| crystal | space group | case | method | result | experiment |
|---|---|---|---|---|---|
| CrTiN2 | R-3m | - | DFT (r2SCAN) | ρ 5.79 g/cc; energy above the convex hull of competing phases 29 meV atom⁻¹; cohesive energy 5.81 eV per atom; density of states at the Fermi level 0.25 per eV per atom | - |
| Cu3Fe5S9 | P1 | - | DFT (r2SCAN) | ρ 3.92 g/cc; cohesive energy 4.13 eV per atom | - |
| MnRuOCl4 | C2/c | - | r²SCAN+U | cell volume per atom 20.8 Å³/atom | - |
| KFe2F6 | Imm2 | - | hybrid DFT (HSE06) | HSE06 band gap reduction on ferromagnetic spin alignment 0.33 eV; HSE06 band gap in the ferromagnetic state 1.32 eV | - |
| ThMnNi4 | Cmmm | - | DFT (r2SCAN) | net magnetic moment μ 0.77 μB/atom | - |
| CsBaVS4 | P2_1/m | - | DFT-PBE | ρ 3.27 g/cc; cohesive energy 4.33 eV per atom | - |
| CrVO4 | P43 | transition: Curie | r²SCAN+U fit to orders | MFA Curie temperature from a fit to different magnetic orderings 98 K; Weiss temperature θ from a fit to spin-configuration energies 98 K; spin-wave bandwidth (total-energy mapping method) 32 meV; spin-wave stiffness D from energy mapping 39 meV Å² | - |
| Y2NiIr | Amm2 | - | DFT (r2SCAN) | B0 97 GPa | - |
| monoclinic aluminium niobate | - | - | derived from the RPA on formation and cohesion (on PBEsol's orbitals) | formation energy per oxygen atom in the random phase approximation -4.47 eV | - |
| Mg4Pd3Bi | P4/mmm | - | DFT-PBE | width of the central 80% of the occupied Pd d states 2.15 eV | - |
| BaZnSn | P6_3/mmc | - | r²SCAN+rVV10 | cell volume per atom 31.1 Å³/atom | volume = 31.37 Å³/atom (diffraction) |
| Li2CaSnS4 | I-42m | - | r²SCAN+rVV10 | net magnetic moment μ 0.00 μB/atom | - |
| orthorhombic NaClO4 | Cmcm | - | DFT (r2SCAN) | cell volume per atom 13.2 Å³/atom | volume = 13.58 Å³/atom (diffraction) |
| BaIr2As2 | P3_221 | - | hybrid DFT (HSE06) | calculated minimum direct band gap 0.39 eV | - |
| diantimony trioxide | P3 | - | DFT-PBE | calculated band gap Eg 3.43 eV | Sb2O3 (senarmontite, Fd-3m): band gap = 4.2 eV |
| As2Se2S | Cc | - | HSE06+D3 | calculated band gap Eg 1.28 eV | As2Se2S (amorphous): optical gap = 1.62 eV (298 K, photon energy where absorption coefficient is about 8 cm-1, optical transmission) |
| NaMnGa2O5 | C2/m | - | r²SCANh | r²SCANh bandgap Eg 3.47 eV; ΔEg (smallest vertical gap minus band gap, r²SCANh) 0.06 eV | - |
| PtGeI4Br2 | P1 | - | hybrid DFT (HSE06) | calculated minimum direct band gap 1.38 eV | - |
| lithium hexafluorobismuthate | R-3 | - | r²SCAN+rVV10 | net magnetic moment μ 0.00 μB/atom | - |
| HgBO2 | P-1 | - | r²SCAN+rVV10 | formation energy per atom -1.73 eV per atom | - |
| Zr4Nb8N3 | P4/mmm | - | DFT (r2SCAN) | formation energy per atom -0.74 eV per atom | - |
| kalsilite (KAlSiO4) | P63 | - | GW (G0W0 from r²SCAN) | calculated band gap Eg 8.04 eV | - |
| Cu2Ni2MnF10 | P2_1/c | - | r²SCAN+U | largest altermagnetic band splitting 0.19 eV; mean altermagnetic band splitting 0.059 eV; energy of the lowest non-altermagnetic order relative to the lowest altermagnetic order 3.4 meV per magnetic atom | - |
| ordered Mg0.5Cd0.5 | Pmma | - | r²SCANh | net magnetic moment μ 0.00 μB/atom | - |
| Li2O | P21/m | - | a learned potential, on a structure that the potential relaxed and DFT didn't | V_MLIP (MLIP-relaxed geometry, not DFT-relaxed) 7.82 Å³/atom; MLIP formation energy (MLIP-relaxed structure, no DFT relaxation) -2.003 eV per atom; ML-potential decomposition energy (negative if stable, structure relaxed by the potential and not by DFT) 88 meV atom⁻¹ | Li2O (Fm-3m): volume = 8.23 Å³/atom (diffraction), formation enthalpy = -142.3 kcal/mol (298 K) |
| CsCuF3 | I4/mcm | - | DFT (r2SCAN) | formation energy per atom -2.34 eV per atom | - |
| silver bismuth tetraiodide | P2/m | - | DFT (r2SCAN) | ε_elec from r2SCAN 6.95 | - |
| Cs2NbSBr5 | I4mm | - | GW (G0W0 from r²SCAN) | calculated band gap Eg 3.42 eV | - |
| CsCoTiO4 | Pmmn | - | r²SCAN+rVV10 | shear modulus G 35.7 GPa; elastic modulus 94.7 GPa | - |
| Cs2NaGaF6 | Fm-3m | - | DFT-PBE | formation energy per atom -2.79 eV per atom | - |
| RuO2 | P42/mnm | no spin | DFT (r2SCAN) | B0 285 GPa | RuO2 (P42/mnm): bulk modulus = 270 GPa (single crystal, high-pressure single-crystal X-ray diffraction) |
| Ba2HfS4 | I4/mmm | - | DFT (r2SCAN) | B0 62 GPa | - |